Simulation summary

scheelite-type HfGeO4 by r2SCAN0 -> calculated minimum direct energy gap 7.519 eV, median photon energy of the optical transitions 12.91 eV
SbAs7O12 (P1) by HSE06+D3(BJ) -> calculated minimum direct energy gap 3.826 eV
tetradymite (Bi2Te2S) (R-3m), [1-100], [0001] shear strain component = +2.25% by HSE06+D3 -> calculated minimum direct energy gap 0.715 eV, elastic strain energy 0.639 meV/atom, τ_shear 0.276 GPa; vs experimental value: unstrained Bi2Te2S (R-3m): band gap = 0.22 eV (polycrystal, from the Seebeck coefficient against temperature)
Be2Zn5S4Se3 (R3m) by r2SCAN-L -> calculated minimum direct energy gap 2.285 eV
Mg2Ga2S5 (P-3m1), +1% biaxial strain in the (0001) plane by r2SCAN+D3(BJ) -> calculated minimum direct energy gap 1.772 eV
SnIBr2 (C2/m), -2% isotropic strain within the (001) plane by HSE06+D3 -> calculated minimum direct energy gap 3.094 eV
C5N4 (R3c) by HSE06+D3 -> calculated minimum direct energy gap 7.679 eV, median photon energy of the optical transitions 10.39 eV
Be2HgZn2Se5 (R3m), uniaxial strain ∥ [11-20]: +1.5%, transverse dimensions constant by r2SCAN meta-GGA -> calculated minimum direct energy gap 1.030 eV
RbPbRhF6 (F-43m) by DFT (PBEsol) -> calculated minimum direct energy gap 1.781 eV
C4F6 (R-3m) by r2SCANh -> calculated minimum direct energy gap 7.431 eV
ZrTeSe4 (C2/m), -1.5% biaxial strain in the (100) plane by evGW0@r2SCAN -> calculated minimum direct energy gap 1.082 eV
C4Cl4S3 (P-1), +1.5% isotropic strain within the (001) plane by r2SCAN+rVV10 -> calculated minimum direct energy gap 2.050 eV
Ga2BPAs2 (Imm2), +1% isotropic strain within the (001) plane by WC -> calculated minimum direct energy gap 0.583 eV
PbMgYTaO6 (F-43m) by optB86b-vdW -> calculated minimum direct energy gap 3.250 eV
PbGe4SiN8 (I-4), uniaxial [001] strain of -1.6% by HSE06 hybrid DFT -> calculated minimum direct energy gap 2.896 eV, elastic strain energy 1.553 meV/atom, σ (uniaxial, tension positive) -2.535 GPa
Ag3TlZrS4 (P-43m), +1% biaxial strain parallel to (001), zero out-of-plane strain by DD-PBE0 -> calculated minimum direct energy gap 3.659 eV